Y6CuSe3S2 [C2/m, no. 12], N_S center, 1 in 8 / SG4 / DOS near E_F (about ±0.4 eV): 0.434 states/eV per atom
cotunnite HfO2, (010) slab, 4.9 Å film / hybrid DFT (HSE06) / calculated direct band gap: 6.365 eV [experiment: bulk HfO2 (monoclinic, P21/c): smallest direct gap 5.61 eV (powder, 300 K, diffuse reflectance)]
V4Rh5 [I4/mmm, no. 139], (110) slab, 11.3 Å film / DFT (PBEsol) / work function Φ: 4.74 eV
KVSe2 [P63/mmc], (11-20) surface, 8.7 Å film / DFT (r2SCAN) (remark: doubtful: the cells may differ in a second way, such as a distortion that only some of them made, so their differences needn't come from the stated change) / E_vac − E_VBM: 3.10 eV
SeS [P2_12_12_1, no. 19], P_S center (site 2 of 2), 1 in 16 / r2SCAN+D3(BJ)-ATM / net spin magnetic moment per cell: 1 μB / largest on-site spin moment: 0.270 μB
Ba2ZnSi2SO6 [P1], far pair / hybrid DFT (HSE06) / calculated maximum bandgap in the neighbourhood of the Fermi energy: 5.103 eV / calculated energy gap between occupied and unoccupied states: 5.103 eV / E_int of the pair (< 0 for attraction): 0.479 eV
Sr2CoMoO6 [I4/m, no. 87] / hybrid DFT (HSE06) (remark: not the ground state) / DOS near E_F (about ±0.4 eV): 0.000 states/eV per atom / largest on-site spin moment: 2.688 μB
Ga3AlSb4 [C2221], neutral Ga-on-Sb antisite (next to 2 Al and 2 Ga), 32-atom cell / DFT (PBEsol) (remark: doubtful: the moment doesn't fit the electron count, so bands are partly filled on this k-mesh) / net spin magnetic moment per cell: 0.550 μB / largest on-site spin moment: 0.049 μB
Zr4PdAg [P4/mmm, no. 123] / DFT (r2SCAN) / formation enthalpy: -0.31 eV atom⁻¹
ordered AlP0.4As0.6 [C2, no. 5], (100) slab, 17.7 Å film / DFT-LDA / E_vac − E_VBM: 5.06 eV
TaMoS3Se [Cm] / r2SCAN+D3(BJ) / DOS near E_F (about ±0.4 eV): 0.360 states/eV per atom
CaNi2Ga2, (100) film, about 8 Å thick / HISS / calculated VBM–CBM gap: 0.00 eV
Bi2CuO4 [I4/mmm, no. 139], In_Cu center, 1 in 5 / DFT (r2SCAN) / energy of substitution: -1.08 eV
SrLa4Pt4, (100) film, about 10 Å thick (on the ordered crystal's own axes), with Y for the outermost La / DFT (PBEsol) / work function Φ: 3.23 eV
stannite Cu2FeSnS4, (100) slab, 8.1 Å film / hybrid DFT (HSE06) (remark: not the ground state) / magnetization M: 0.50 μB per atom
Sc4RuPd3 [P4/mmm, no. 123], (110) slab, 6.8 Å film / DFT (PBEsol) / γ_surf: 1.61 J/m2
B2 PdCu, Na_Pd center, 1 in 16 / r2SCAN+D3(BJ)+SOC (remark: doubtful: the average over energy may be far from the value at the Fermi level itself, and can even change the other way) / DOS near E_F (about ±0.4 eV): 0.646 states/eV per atom
ScAu [Pm-3m], (110) surface, 19.0 Å film / DFT (r2SCAN) / γ_surf: 1.24 J/m2
baddeleyite (ZrO2), Ga_Zr center, 1 in 8 / DD-RSH-CAM (remark: doubtful: the result may owe much to the strain of another method's geometry) / calculated maximum bandgap in the neighbourhood of the Fermi energy: 3.803 eV / calculated energy gap between occupied and unoccupied states: 2.201 eV [experiment: undoped ZrO2 (P21/c): band gap 5.5 eV]
RbH2SeI [Pmma], K substituting for Rb, 1 in 8 / DFT-LDA (remark: doubtful: it includes the strain energy of another functional's geometry) / energy of substitution: 0.10 eV
Ti4InBiN2 [P-6m2, no. 187], Vac_N⁰ center, 32-atom cell / DFT (r2SCAN) / average outward relaxation of the first-neighbor shell around the defect: 0.055 Å / max. displacement of host atoms: 0.078 Å
PdAl4Si [I4_1/amd, no. 141] / hybrid DFT (HSE06) / calculated VBM–CBM gap: 0.00 eV
In2Ga2AlAs5 [I-4m2, no. 119], Zn_In center, 1 in 6 / hybrid DFT (HSE06) (remark: doubtful: it includes the strain energy of another functional's geometry) / energy of substitution: 0.84 eV
Fe4IrCoSi2 [P-4m2, no. 115], Co_Ir⁰ center, 32-atom cell, from the pure elements / MACE-MPA-0 (machine-learned potential) / formation energy E_f: 0.10 eV